Simulation summary

[PBEsol] CoNiSi4 in P4/mmm: formation energy = -0.56 eV per atom
[r2SCAN+D3(BJ)] InGaS2 in P6_3mc, lead-for-gallium substitution, with 25% lead: lattice parameter a = 3.748 angstrom, average bond length at the dopant site (4 nearest neighbors) = 2.846 angstrom
[PET-MAD-S 1.6 (machine-learned potential)] Ta2Nb2AsP3 in C2, W substituting for Ta (site 2 of 2), 1 in 8: energy of substitution = 1.34 eV
[r2SCAN+D3(BJ)] Ga3Al5P8 in P3m1, S substituting for P (next to 2 Al and 2 Ga), 1 in 16: calculated width of the largest electronic gap close to EF = 1.575 eV, calculated HOMO-LUMO energy gap ΔEHL = 0.000 eV
[PET-OMAD-S (machine-learned potential)] Hf3CN2 in I4/mmm: bulk modulus = 252 GPa
[LDA] MgCdZn4O6 in P3m1, neutral zinc vacancy (site 3 of 4), 36-atom supercell: average outward relaxation of the first-neighbor shell around the defect = 0.230 angstrom, greatest distance moved by any host atom = 0.262 angstrom
[PBE+D3(BJ)] Sb2SeTe2 in R3m: calculated Eg (direct) = 0.195 eV; vs observed: Sb2SeTe2 (alloy, R-3m): band gap 0.42 eV (98 K, FTIR)
[PBEsol] CrCoCu(100) slab in Imm2, 6.2 Å thick layer (remark: doubtful): electronic density of states near the Fermi level (within about 0.2 eV) = 1.149 states/eV per atom